Simulation summary

SnTiPb2O6 in I4mm, (001) biaxial strain, ε = -1.5% | MACE-MPA-0 (machine-learned potential) (remark: doubtful: it relaxed to a cell whose proportions differ from the given one's by over 8%) | V/N: 15 Å3/atom
InGa4AlN6 in P3m1 | DFT (PBEsol) | hole effective mass (harmonic mean over directions): 0.581 m0
MoMnBa2Se6 in I4/m | DFT-LDA (remark: not the ground state; doubtful) | spin polarization near EF: -46.39 % | largest atomic spin magnetic moment: 3.213 μB
Sr2BaP2O8 in R-3m, (0001) biaxial strain, ε = +1.5% | HSE06@PBE | calculated energy band gap: 6.9 eV
Zn5MgO6 in P-3m1 | PET-OMAD-S (machine-learned potential) | V/N: 10 Å3/atom
ordered W0.5Mo0.5S2 in P-6m2 | DFT-LDA | electron band mass: 0.53 m0
Na2PtO2 in Immm, +1% uniaxial strain along [001] | r2SCAN meta-GGA (remark: without LO-TO splitting) | ω_max(Γ): 554 cm-1
TiAgAl2 in R3m | DFT (PBE) | ρλ figure of merit for basal-plane transport: 13.75 10⁻¹⁶ Ω m² | ρλ product along [001]: 36.35 10⁻¹⁶ Ω m²
γ-GeTe in Pnma | HSE06 hybrid DFT | calculated energy band gap: 0.0 eV [experiment: GeTe (distorted rock salt, R3m): band gap = 0.6 eV]
AlN | GW (G0W0@PBE) | calculated energy band gap: 5.9 eV [experiment: band gap = 6.2 eV (adamantine, 300 K)]
PtZrSn2S4Se4, 2D sheet, uniaxially strained in-plane by +3%, normal to a shortest lattice vector, remaining dimensions unchanged | DFT (PBEsol) | electron affinity (EA): 5.4 eV
NbWTe4 in P-6m2, +2% uniaxial strain along [1-100] | rev-vdW-DF2 | unit-cell edge length a: 3.651 angstrom | c-axis length: 13.82 angstrom | theoretical density: 8.300 g/cc | mean nearest-neighbor separation: 2.770 angstrom | minimum distance from Te to its nearest neighbors: 2.748 angstrom | largest Te–ligand distance in the first coordination shell: 2.807 angstrom
AlGa4InP6 in R3 | MACE-MPA-0 (machine-learned potential) (remark: without LO-TO splitting) | ω_max(Γ): 406 cm-1
GaIn2As3 in Imm2 | DFT-LDA | V/N: 26 Å3/atom
ordered W0.25Mo0.75N in P63mc, (0001) biaxial strain, ε = -1% | r2SCAN meta-GGA | V/N: 10 Å3/atom
Ru4LaAs12 in Im-3, with the lattice vectors of LaRu4P12 | DFT (PBEsol) | mean density of states in a window of roughly ±0.4 eV centred on EF: 0.185 states/eV per atom
Ge2HfSiN4O2 in P1, -1% strain applied along the [010] axis | PET-OMAD-S (machine-learned potential) | V/N: 15 Å3/atom
Hg2VO4 in Fd-3m | r2SCAN meta-GGA | magnetic moment: 0.0 μB/atom
CuSe in P42/mmc | revPBE | mean density of states in a window of roughly ±0.2 eV centred on EF: 0.344 states/eV per atom | Fermi-surface average of vF: 7.491 10⁵ m/s
Sc3InAl2N6 in Cm | PET-OMAD-S (machine-learned potential) | lowest zone-center optical phonon frequency (negative if imaginary): 98.43 cm-1
La5YO9 in P3m1 | AM05 (remark: doubtful) | hole effective mass (harmonic mean over directions): 2.916 m0
Al2W2BC in Amm2 | PET-MAD-S 1.6 (machine-learned potential) | lowest zone-center optical phonon frequency (negative if imaginary): 58.72 cm-1
RhMnSr3O6 in C2/c | PBE+U | magnetic moment: 0.0 μB/atom
TaVN2 in Imm2 | PET-OMAD-S (machine-learned potential) (remark: without LO-TO splitting) | ω_max(Γ): 695 cm-1